First-principles data

| Crystal | Space group | Case | Functional | Result | experiment |
|---|---|---|---|---|---|
| half-Heusler titanium cobalt antimonide | - | - | AMSET without the carriers' screening of phonons (r2SCAN's bands fitted to HSE06's, with spin-orbit coupling) | AMSET-calculated hole mobility μh at 300 K 43 cm²/(V s); AMSET power factor S²σ at optimal hole doping at 300 K 32.7 μW/(cm K²); p-type Seebeck coefficient S (10¹⁹ cm⁻³, 300 K, AMSET) 420 μV/K; dimensionless figure of merit at 300 K, optimized over hole concentration, for an assumed phonon thermal conductivity 0.60; μh (AMSET, 300 K, second-best axis) 43 cm²/(V s); Fröhlich scattering rate for holes in the pristine material at 300 K 26.6 per ps | - |
| RbTlCu₂O₂ | P4̄m2, tetragonal | temperature: 300, bands: hse06, carriers: holes, doping: 19 | AMSET without the carriers' screening of phonons (r2SCAN's bands fitted to HSE06's, with spin-orbit coupling) | AMSET-calculated hole mobility μh at 300 K 4 cm²/(V s); μh (AMSET, 300 K, second-best axis) 4 cm²/(V s); Fröhlich scattering fraction for holes in the impurity-free crystal at 300 K 99 %; Fröhlich scattering rate for holes in the pristine material at 300 K 228.0 per ps; AMSET-calculated mobility at 300 K for a hole concentration of 10¹⁹ cm⁻³ 3 cm²/(V s); σ (p = 10¹⁹ cm⁻³, 300 K, AMSET) 5 S/cm | - |
| gallium phosphide | Pnnm, orthorhombic | temperature: 300, bands: hse06, carriers: holes, doping: 19 | AMSET (r2SCAN's bands fitted to HSE06's, with spin-orbit coupling) | AMSET-calculated hole mobility μh at 300 K 257 cm²/(V s); μh (AMSET, 300 K, second-best axis) 188 cm²/(V s); Fröhlich scattering fraction for holes in the impurity-free crystal at 300 K 93 %; Fröhlich scattering rate for holes in the pristine material at 300 K 10.9 per ps; AMSET-calculated mobility at 300 K for a hole concentration of 10¹⁹ cm⁻³ 91 cm²/(V s); σ (p = 10¹⁹ cm⁻³, 300 K, AMSET) 145 S/cm | GaP (F-43m): hole mobility 135 cm²/(V s) (295 K, Hall mobility) |
| KAg₃Sn₄Ge₃Si₃As₁₂ | R3, rhombohedral | temperature: 300, bands: hse06, carriers: holes, doping: 19 | AMSET without the carriers' screening of phonons (r2SCAN's bands fitted to HSE06's, with spin-orbit coupling) | AMSET-calculated hole mobility μh at 300 K 70 cm²/(V s); μh (AMSET, 300 K, second-best axis) 40 cm²/(V s); Fröhlich scattering fraction for holes in the impurity-free crystal at 300 K 87 %; Fröhlich scattering rate for holes in the pristine material at 300 K 31.1 per ps; AMSET-calculated mobility at 300 K for a hole concentration of 10¹⁹ cm⁻³ 50 cm²/(V s); σ (p = 10¹⁹ cm⁻³, 300 K, AMSET) 80 S/cm | - |
| Ag₂Sn₂Ge₃P₆ | I4̄2m, tetragonal | temperature: 300, bands: hse06, carriers: holes, doping: 19 | AMSET without the carriers' screening of phonons (r2SCAN's bands fitted to HSE06's, with spin-orbit coupling) | AMSET-calculated hole mobility μh at 300 K 399 cm²/(V s); μh (AMSET, 300 K, second-best axis) 260 cm²/(V s); Fröhlich scattering fraction for holes in the impurity-free crystal at 300 K 93 %; Fröhlich scattering rate for holes in the pristine material at 300 K 10.7 per ps; AMSET-calculated mobility at 300 K for a hole concentration of 10¹⁹ cm⁻³ 204 cm²/(V s); σ (p = 10¹⁹ cm⁻³, 300 K, AMSET) 327 S/cm | - |
| Ba3BiN | P63/mmc | - | AMSET without the carriers' screening of phonons (r2SCAN's bands fitted to HSE06's, with spin-orbit coupling) | AMSET-calculated hole mobility μh at 300 K 86 cm²/(V s); AMSET power factor S²σ at optimal hole doping at 300 K 3.6 μW/(cm K²); p-type Seebeck coefficient S (10¹⁹ cm⁻³, 300 K, AMSET) 175 μV/K; dimensionless figure of merit at 300 K, optimized over hole concentration, for an assumed phonon thermal conductivity 0.10; μh (AMSET, 300 K, second-best axis) 98 cm²/(V s); Fröhlich scattering rate for holes in the pristine material at 300 K 76.5 per ps | - |
| stannite Cu₂HgSiTe₄ | - | temperature: 300, bands: hse06, carriers: holes, doping: 19 | AMSET without the carriers' screening of phonons (r2SCAN's bands fitted to HSE06's, with spin-orbit coupling) | AMSET-calculated hole mobility μh at 300 K 160 cm²/(V s); μh (AMSET, 300 K, second-best axis) 150 cm²/(V s); Fröhlich scattering fraction for holes in the impurity-free crystal at 300 K 94 %; Fröhlich scattering rate for holes in the pristine material at 300 K 25.8 per ps; AMSET-calculated mobility at 300 K for a hole concentration of 10¹⁹ cm⁻³ 114 cm²/(V s); σ (p = 10¹⁹ cm⁻³, 300 K, AMSET) 183 S/cm | - |
| CdSb₂ | I4₁22, tetragonal | temperature: 300, carriers: holes, doping: 19 | AMSET, without screening, in r2SCAN with spin-orbit coupling | AMSET-calculated hole mobility μh at 300 K 218 cm²/(V s); p-type Seebeck coefficient S (10¹⁹ cm⁻³, 300 K, AMSET) 210 μV/K; AMSET power factor S²σ at optimal hole doping at 300 K 42.7 μW/(cm K²) | - |